| Crystal | Symmetry | Case | Theory | Remark | Formation energy per atom [eV/atom] | measured |
|---|---|---|---|---|---|---|
| BaTiO2S | Pmm2 | - | PBEsol | - | -2.60 | - |
| RuAg | P63/mmc | - | MACE-MPA-0 (machine-learned potential) | - | 0.54 | - |
| monoclinic TiCo2Ca3O8 | P2_1, no. 4 | - | PBE+U | - | -2.69 | - |
| La2PdNiAl6 | P4mm | - | PBE | - | -0.63 | - |
| 2H-SiC | P63mc | started as wurtzite | PET-MAD-S 1.6+D3(BJ) (machine-learned potential) | - | -0.35 | SiC (β, cubic, F-43m): formation enthalpy = -65.3 kJ/mol (298 K) |
| trigonal NiCo2Ge6 | P-3m1, no. 164 | - | vdW-DF-cx | - | -0.12 | - |
| trigonal ordered Hf0.5Zr0.5N | P-3m1, no. 164 | - | r2SCAN | - | -1.96 | - |
| HfW2Ge3Si3 | I4mm | - | r2SCAN | - | -0.13 | - |
| half-Heusler BiNiSc | F-43m, no. 216 | - | MACE-MPA-0 (machine-learned potential) | - | -0.63 | - |
| Au3In2Sn | C2/m | - | PBEsol | - | -0.10 | - |
| hexagonal platinum silicide (PtSi) | P6_3mc, no. 186 | - | SevenNet-l3i5 (machine-learned potential) | doubtful: it relaxed to a cell whose proportions differ from the given one's by over 8% | -0.42 | PtSi (Pnma): formation enthalpy = -120 kJ/mol, or -0.62 eV/atom (298.15 K) |
| HfTi3Si4 | P21/m | P21/m order with 30% unlike pairs | PBE | - | -0.77 | - |